How well do first-principles methods describe Na2Mg(H2P2O7)2·4H2O (P21/m)?

Volume: calculated: r2SCAN+rVV10 9.99 Å³/atom | expt.: 10.46 Å³/atom (diffraction)